Simulation summary

Calculations on triclinic Cu2ZnMn(AsO4)2 (space group P1) with r²SCAN+U yield a calculated Eg (direct) of 1.12 eV. Calculations on tetragonal Co2Pd5TlAs2 (space group I4/mmm) with DFT (r2SCAN) yield a net magnetization of 0.00 μB/atom. With DFT (r2SCAN), we obtain for orthorhombic GeTaO4 (space group Imma) a mass per unit volume of 6.07 g/cc, a signed distance to the hull of all other phases (positive above) of 56 meV per atom and a cohesive energy Ec of 6.29 eV/atom. Calculations on tetragonal ScCrSi (space group P4/nmm) with DFT (r2SCAN) yield a bulk modulus B0 of 98 GPa. Calculations on tetragonal BaIr2O6 (space group P4/m) with DFT (r2SCAN) yield a formation energy from the elements of -1.30 eV/atom. Calculations on the (111) face of tetragonal TcMn2Os (space group P4/mmm) with DFT (r2SCAN) yield a work function of 4.62 eV. With hybrid DFT (HSE06), we obtain for monoclinic BeCN2 (space group Pc) a calculated Eg of 3.04 eV. Calculations on the (111) face of monoclinic Ti2B2O7 (space group C2/m) with DFT (r2SCAN) yield a surface energy σ of 0.58 J/m2. In the lab, ErMn2 (P63/mmc) shows a saturation moment per atom of 2.63 μB (C14, magnetization). Calculations on ErMn2 (space group P63/mmc) with DFT (r2SCAN) (remark: 4f moments left out) yield a maximum local moment m_max of 3.83 μB, a net magnetization of 0.00 T, a magnitude of the spin polarization at the Fermi level of 0.00 % and an energy of the lowest non-ferromagnetic order relative to the ferromagnetic state of -271 meV per magnetic atom. With DFT (r2SCAN), we obtain for orthorhombic La2Fe4Ge3Si (space group Amm2) an atomic volume of 18.1 A^3/atom. With DFT (r2SCAN), we obtain for triclinic NiZrWN4 (space group P-1) a calculated Eg of 0.59 eV. Calculations on orthorhombic MnTiVO4 (space group Imma) with r²SCAN+U yield a mass per unit volume of 4.59 g/cc, a signed distance to the hull of all other phases (positive above) of 5 meV per atom and a DOS at the Fermi level of 0.18 per eV per atom. Calculations on triclinic LuCoB2O6 (space group P-1) with r²SCAN+U yield an atomic volume of 8.7 A^3/atom. Calculations on tetragonal Nb3N4 (space group I4/mmm) with DFT (r2SCAN) yield an atomic volume of 11.2 A^3/atom. Calculations on cubic Mg2RuIn2 (space group Pn-3m) with DFT (r2SCAN) yield an atomic volume of 23.4 A^3/atom. With r²SCAN+rVV10, we obtain for orthorhombic indium antimonate (InSbO4) (space group Cmmm) an atomic volume of 12.2 A^3/atom. With DFT (r2SCAN), we obtain for monoclinic Ba2Ir2S5 (space group P21/m) an atomic volume of 24.0 A^3/atom. With DFT (r2SCAN), we obtain for tetragonal Ti3CrC (space group P4/mmm) a mass per unit volume of 4.92 g/cc, a signed distance to the hull of all other phases (positive above) of 139 meV per atom, a cohesive energy Ec of 5.34 eV/atom and a DOS at the Fermi level of 0.63 per eV per atom. With r²SCAN+U, we obtain for monoclinic LiMnF4 (space group P21/c) a degree of spin polarisation of a current flowing in the best direction of 0.00 %, a maximal altermagnetic spin-splitting energy of 0.00 eV, an average altermagnetic spin splitting of 0.000 eV and an altermagnetic (AM) stabilisation energy ΔE = min(E_non-AM) − min(EAM) of -2.1 meV per magnetic atom. As measured, TaO2 (I41/a) has a volume of 11.31 Å³/atom (diffraction). With DFT (r2SCAN), we obtain for cubic tantalum dioxide (TaO2) (space group Fm-3m) an atomic volume of 10.3 A^3/atom. With G₀W₀@r²SCAN (with r²SCAN's spin-orbit coupling added), we obtain for rhombohedral zinc orthoborate (Zn3(BO3)2) (space group R-3c) a calculated G0W0+SOC direct band gap of 4.88 eV and a calculated G0W0+SOC direct–fundamental gap difference of 0.00 eV. Calculations on monoclinic FeMoO3 (space group C2/m) with hybrid DFT (HSE06) yield a calculated Eg of 1.14 eV. With DFT (r2SCAN), we obtain for tetragonal MnAuSi2 (space group P4/mmm) a maximum local moment m_max of 4.15 μB, a net magnetization of 0.06 T, a magnitude of the spin polarization at the Fermi level of 3 % and an energy of the lowest non-ferromagnetic order relative to the ferromagnetic state of -18 meV per magnetic atom. Calculations on NaBaCr2F9 (space group P21/c) with r²SCAN+U yield a mass per unit volume of 4.24 g/cc and a signed distance to the hull of all other phases (positive above) of -6 meV per atom. With DFT (r2SCAN), we obtain for ScTi3Mn4 (space group Im-3m) (no spin) an atomic volume of 13.5 A^3/atom. Calculations on rhombohedral tetraphosphorus decaoxide (P4O10) (space group R3) with G₀W₀@r²SCAN yield a minimum over k of Ec(k) − Ev(k) in r2SCAN-based G0W0 of 10.14 eV and a smallest vertical gap minus band gap by single-shot GW on r2SCAN orbitals of 0.13 eV. With r²SCAN+rVV10, we obtain for triclinic BiScO2 (space group P-1) an atomic volume of 18.8 A^3/atom. Calculations on cubic Sc6Ni12Cu6Ga14Ge (space group Pm-3) with DFT (r2SCAN) yield a net magnetization of 0.00 μB/atom. With PBEsol+DMFT at 600 K with J = 0.35 eV and a fixed double counting, we obtain for tetragonal ScCo5Si2 (space group P4/mmm) (j: 0.35, double counting: fixed, bands: pbesol, kelvin: 600) a relative DMFT spectral weight of the magnetic ions at the poorer gap edge (taken as 0 for no gap or a gap set by a wide band) of 0.00 %. With r²SCAN+rVV10, we obtain for triclinic Ag2Be2SnS5 (space group P1) a net magnetization of 0.00 μB/atom. Calculations on monoclinic ScSbN (space group C2/m) with r²SCAN+rVV10 yield a formation energy from the elements of -1.46 eV/atom. With DFT (r2SCAN), we obtain for triclinic Sr4SnO5 (space group P-1) a formation energy from the elements of -2.64 eV/atom.